Computed values

At the PET-OMat-S (machine-learned potential) level, Hg1 Mg3 Se1 Te3 (#156) shows a volume of 33.1 Å³ per atom. According to vdW-DF-cx, Li2AlIrO4 (P2/m) (-1% biaxial strain in the (100) plane) has a strain energy of 2.211 meV atom⁻¹ and an average of the two in-plane principal stresses (tension taken as positive) of -4.023 GPa. According to HSE06, HfCoP (P-6m2) has a lowest optical phonon frequency at Γ (imaginary shown as negative) of 90.15 cm^-1. According to PBEsol, Al1 B2 (#191) has an electronic MFP λe (T = 300 K) of 29.13 nm. According to LDA, B1 Ba2 H1 N2 (#166) has a volume of 20.8 Å³ per atom. According to SevenNet-l3i5 (machine-learned potential), Cs2Sr2PBi (P4mm) (remark: without LO-TO splitting) has a highest optical phonon frequency at Γ of 186 cm^-1. At the HSE06 level, Lu1 Se4 Ta1 (#15) shows a volume of 24.2 Å³ per atom. According to SevenNet-0 (machine-learned potential), C1 Ge3 Si2 (#156) has an elastic stiffness constant C44 of 34.83 GPa, a Voigt-Reuss-Hill Poisson ratio ν_VRH of 0.330, a HV (empirical estimate) of 4.711 GPa, a longitudinal acoustic velocity (polycrystalline average) of 5.296 km s⁻¹, a polycrystalline transverse sound velocity of 2.666 km s⁻¹ and a θD from elastic constants of 339.4 K. According to HSE06, Co5 Nb1 (#216) (at 6 GPa) has a volume of 12.3 Å³ per atom. At the r2SCAN level, MgCd4ZnTe6 (P3m1) shows a lowest optical phonon frequency at Γ (imaginary shown as negative) of 19.46 cm^-1, a mean phonon thermal conductivity κph at a temperature of 300 K of 3.818 W m⁻¹ K⁻¹, a phonon thermal conductivity perpendicular to the c-axis at 300 K of 4.175 W m⁻¹ K⁻¹ and an isotopically pure lattice thermal conductivity κ_pure at 300 K, averaged over x, y and z of 3.887 W m⁻¹ K⁻¹. According to MACE-MPA-0 (machine-learned potential), Ag1 Cu2 Ni1 (#119) has a volume of 13.2 Å³ per atom. At the MEAM (force field) level, Co1 Mn1 (#221) (+3.6% biaxial strain in the (110) plane) shows a lowest optical phonon frequency at Γ (imaginary shown as negative) of 182.6 cm^-1. At the PBEsol level, Hf1 Ir4 Nb1 Zn2 (#123) shows an elastic stiffness constant C33 of 303.8 GPa, an elastic stiffness constant C44 of 121.8 GPa, a Voigt-Reuss-Hill Poisson ratio ν_VRH of 0.342, a longitudinal acoustic velocity (polycrystalline average) of 4.727 km s⁻¹, a polycrystalline transverse sound velocity of 2.317 km s⁻¹ and a θD from elastic constants of 314.5 K. According to PET-OMAD-S (machine-learned potential), B2 RuGa has a volume of 13.3 Å³ per atom. Experiment gives RuGa (Pm-3m) a volume of 13.64 Å³/atom (diffraction). At the SOGGA level, La2 Mg1 Y1 (#99) (-0.8% biaxial strain in the (001) plane) shows a volume of 30.3 Å³ per atom. At the PBEsol level, Au1 Ba1 Si1 (#51) shows a bulk modulus B of 59 GPa. According to r2SCAN, Al2 Mg1 S4 (#111) has a calculated electronic band gap of 3.45 eV. Measurements on Al2 Mg1 S4 (Pnma) find an optical gap of 4.33 eV (at 13 K, by optical absorption, on a single crystal). At the r2SCAN level, Ag1 Au1 La1 Pd1 (#47) (on the lattice of LaRhPdAu) shows a N(E) within ~0.2 eV of EF of 0.645 states/eV per atom, an average electron speed at the Fermi level of 4.519 10⁵ m/s, an isotropically averaged Drude plasma energy of 5.149 eV and a (ρλ)_avg over directions of 11.60 10⁻¹⁶ Ω m². According to PBEsol, Tl2Ga2AlN5 (R3m) has an elastic stiffness constant C44 of 53.17 GPa, a Voigt-Reuss-Hill Poisson ratio ν_VRH of 0.306, a longitudinal acoustic velocity (polycrystalline average) of 5.406 km s⁻¹, a polycrystalline transverse sound velocity of 2.859 km s⁻¹ and a θD from elastic constants of 400.9 K. According to DD-r²SCANH, Br6 Ga1 Rb2 Y1 (#148) has a calculated minimum vertical band gap of 5.418 eV. At the PET-MAD-S 1.6 (machine-learned potential) level, Nb4WMo3 (P4/mmm) shows a VRH shear modulus G of 60.68 GPa, a Hill-averaged Young's modulus of 160.7 GPa, an elastic stiffness constant C11 of 256.9 GPa, an elastic stiffness constant C12 of 97.96 GPa, an elastic stiffness constant C13 of 99.56 GPa and an elastic stiffness constant C33 of 259.8 GPa. At the vdW-DF-cx level, Cu2Hg2Ga2TeS5 (P1) shows a calculated electronic band gap of 0.00 eV. At the r2SCAN level, Cd5 Se3 Te2 (#44) (-0.8% biaxial strain in the (010) plane) shows a lowest optical phonon frequency at Γ (imaginary shown as negative) of 30.25 cm^-1. According to PET-OMAD-S (machine-learned potential), Ir1 Li1 Te2 (#164) (+6.75% shear strain between [11-20] and [1-100]) has a strain energy of 12.53 meV atom⁻¹ and a shear component of the stress tensor of 2.766 GPa. According to r2SCAN, Cd5 Hg3 S8 (#156) has a ΔHf of -0.60 eV atom⁻¹. At the r2SCAN level, KLiCdO2 (P3m1) shows an orientationally averaged electronic relative permittivity εr,∞ of 3.647 and a mean long-wavelength refractive index of 1.910. At the rVV10 level, Br4 Li2 Mg1 (#65) (+0.75% shear strain between [100] and [001]) shows a strain energy of 0.044 meV atom⁻¹ and a shear component of the stress tensor of 0.080 GPa. According to HSE06+D3, PH4Br (P4/nmm) has a unit cell dimension a of 6.003 Å, a length of lattice vector c of 4.355 Å, a ρ_calc of 2.432 g/cm3, a mean nearest-neighbor separation of 1.605 Å, a shortest Br nearest-neighbour distance of 2.625 Å and a maximum first-shell bond length around bromine of 2.625 Å. Experimentally, it has a = 6.042, c = 4.378 Å (tetragonal) and a density of 2.292 g/cm³ (288 K, buoyancy). At the r²SCAN+rVV10 level, Br5 Ca1 Cl1 Pb2 (#8) shows an average electron effective mass of 0.57 mₑ. According to r2SCAN, B2 Ge1 Mg1 N4 (#121) (+2.4% uniaxial strain along [100]) has a strain energy of 4.037 meV atom⁻¹ and a uniaxial stress σ (positive in tension) of 6.500 GPa. At the r2SCAN level, Lu2PdAg (P4/mmm) shows a volume of 21.0 Å³ per atom. According to PET-MAD-S 1.6 (machine-learned potential), La4 P1 Sn1 (#123) has a lowest optical phonon frequency at Γ (imaginary shown as negative) of -32.15 cm^-1.